Calculated properties

The (010) surface of GeSiO4 (space group Cmmm) (9.3 Å film) was studied in DFT (PBEsol), where its electron affinity equals 5.9 eV.
A two-dimensional structure of MoS8W3 was studied in optB86b-vdW, where its electron affinity equals 4.2 eV.
A (11-20)-oriented surface of AlBN2 (space group R3m) (film thickness 4.3 Å) was studied in HSE03, where its electron affinity equals 3.5 eV.
Within MS2, a (010)-oriented surface of AlAs2Ga (space group Cm) (film thickness 6.0 Å) is found to have an electron affinity of 5.0 eV.
A two-dimensional structure of SSeSn2 (space group P21/m) (2-layer slab) was studied in HSE03, where its electron affinity equals 3.5 eV.
Within DFT (PBEsol), a thin (10-10)-oriented layer of GaN3Sc2 (~8 Å thick ({211} of the parent cubic lattice)) is found to have an electron affinity of 3.5 eV.
Within DFT (r2SCAN), a (110)-oriented surface of thortveitite-type O7Si2Y2 (film thickness 5.4 Å) is found to have an electron affinity of 2.0 eV.
A (010)-oriented surface of demicheleite-(I) (BiIS) (space group Pnma) (film thickness 6.2 Å) was studied in DFT (PBE), where its electron affinity equals 3.8 eV. In the lab, BiIS (Pnma) shows an electron affinity of 4.3 eV (film, nanostructure, UPS ionisation energy minus optical gap).
Within PBE+D3(BJ), a (001)-oriented surface of theta-Al2O3 (space group C2/m) (film thickness 16.4 Å) is found to have an electron affinity of 3.9 eV. Measurements on Al2O3 (phase not stated) find an electron affinity of 1.35 eV.
Within DFT (PBE), a (111)-oriented surface of Cu2O (space group Pn-3m) (film thickness 7.5 Å) is found to have an electron affinity of 4.3 eV. As measured, Cu2O (cuprite, Pn-3m) has an electron affinity of 3.1 eV (300 K, approximate).
Within DFT (PBEsol), a (001)-oriented surface of monoclinic AlGaO3 (film thickness 16.7 Å) is found to have an electron affinity of 4.8 eV.
A (10-11)-oriented surface of ilmenite-type NaNbO3 (space group R-3) (film thickness 8.9 Å) was studied in DFT (PBE), where its electron affinity equals 2.6 eV.